DFT results

According to GGA-PBEsol, TiCoCa3O6 (R-3c) has a magnetic moment of 0.27 μB/atom.

According to BLYP, the (110) surface plane of Ni2PtFe (Imma) (film 6.3 angstroms in thickness) has a magnetic moment of 1.19 μB/atom.

At the GGA-PBEsol level, the (010) surface plane of CoFe3 (Cmmm) (film 5.9 angstroms in thickness) shows a magnetic moment of 2.40 μB/atom.

According to DFT-LDA, NiWO4 (P2/c) has a magnetic moment of 0.33 μB/atom.

According to GGA-PBE, Ti5NiBPb2 (Amm2) has a magnetic moment of 0.23 μB/atom.

According to GGA-PBE, a (110) surface slab of Ni (about 7 Å thick, with platinum in place of the outermost nickel) has a magnetic moment of 0.57 μB/atom.

At the rev-vdW-DF2 level, a 2D sheet of 2H-VS2 (P6_3/mmc) (thickness of 2 layers) shows a magnetic moment of 0.28 μB/atom.

Experiment gives SnMnNi2 (Fm-3m) a saturation moment per atom of 1.05 μB (L21, spontaneous magnetisation at 4.2 or 5 K). According to DFT-LDA, L21 SnMnNi2 has a magnetic moment of 1.01 μB/atom.

According to GGA-PBEsol, a (100) surface slab of CuNiCo (film thickness ca. 12 Å, {0001} surface in the underlying hexagonal setting, Ru substitution at the outermost Co positions) has a magnetic moment of 0.54 μB/atom.

According to GGA-PBE, the (100) surface of TiFe3Co2 (Cmmm) (8.0 Å film) (remark: doubtful) has a magnetic moment of 1.61 μB/atom.

According to GGA-PBEsol, the (100) surface plane of FeCrAs (P4/nmm) (film 8.9 angstroms in thickness) (remark: doubtful) has a magnetic moment of 0.72 μB/atom.

According to DFT-LDA, Fe6ZrGe6 (P6/mmm) has a magnetic moment of 0.54 μB/atom.

According to DFT-LDA, the (110) surface plane of alpha-Fe (film 13.8 angstroms in thickness) has a magnetic moment of 2.23 μB/atom.

According to GGA-PBEsol, the (001) surface of NiFe (C2/m) (4.3 Å film) has a magnetic moment of 1.79 μB/atom.

According to GGA-PBEsol, a (10-10) surface slab of Ta2C (about 8 Å thick, with vanadium in place of the outermost tantalum) has a magnetic moment of 0.34 μB/atom.

At the GGA-PBEsol level, the (110) surface plane of B2 FeCo (Pm-3m) (film 8.0 angstroms in thickness) shows a magnetic moment of 2.24 μB/atom.

According to vdW-DF-C09, the (100) surface plane of MnMgGe (P4/nmm) (film 9.7 angstroms in thickness) has a magnetic moment of 0.80 μB/atom.

At the GGA-PBE level, a (110) surface slab of MgO (about 7 Å thick, with nickel in place of the outermost magnesium) shows a magnetic moment of 0.40 μB/atom.

When Fe3Y (R-3m) is measured, the saturation moment per atom is 1.33 μB (2 K, SQUID magnetometry). At the r²SCAN level, Fe3Y (R-3m) shows a magnetic moment of 1.60 μB/atom.

At the DFT-LDA level, the (001) surface plane of Al2CuTi3 (P2/m) (film 20.4 angstroms in thickness) shows a magnetic moment of 0.00 μB/atom.

According to r²SCAN, the (11-20) surface plane of PdCo2 (P-3m1) (film 3.9 angstroms in thickness) has a magnetic moment of 1.46 μB/atom.

According to GGA-PBE, the (110) surface plane of Al2PtCo (P4/mmm) (film 4.2 angstroms in thickness) has a magnetic moment of 0.14 μB/atom.

According to GGA-PBE, L10 GaMn (P4/mmm) has a magnetic moment of 1.24 μB/atom.

Measurements on Ni3Fe (Pm-3m) find a saturation moment per atom of 1.2 μB (Cu3Au type, 0 K, ordered state). According to rev-vdW-DF2, L12 Ni3Fe has a magnetic moment of 1.18 μB/atom.

At the r²SCAN level, CaMn2P2 (P-3m1) shows a magnetic moment of 0.95 μB/atom.

At the GGA-PBE level, the (10-10) surface plane of PtNi (R-3m) (film 4.7 angstroms in thickness) shows a magnetic moment of 0.59 μB/atom.

At the GGA-PBE level, Al4CuCdO8 (F-43m) shows a magnetic moment of 0.07 μB/atom.

In the lab, Co (Fm-3m) shows a saturation moment per atom of 1.7 μB (fcc, bulk phase value). At the revPBE level, β-Co shows a magnetic moment of 1.66 μB/atom.

According to GGA-PBE, the (110) surface of FePt2Ni (P4/mmm) (3.8 Å film) has a magnetic moment of 1.23 μB/atom.

According to revPBE, the (100) surface plane of CoTiZrSi2 (I-4m2) (film 5.6 angstroms in thickness) has a magnetic moment of 0.21 μB/atom.

According to DFT-LDA, the (100) surface plane of NiLiO2 (C2/m) (film 9.5 angstroms in thickness) has a magnetic moment of 0.25 μB/atom.

According to GGA-PBE, the (001) surface of rock-salt MnO (Fm-3m) (8.9 Å film) (remark: not the ground state) has a magnetic moment of 2.43 μB/atom.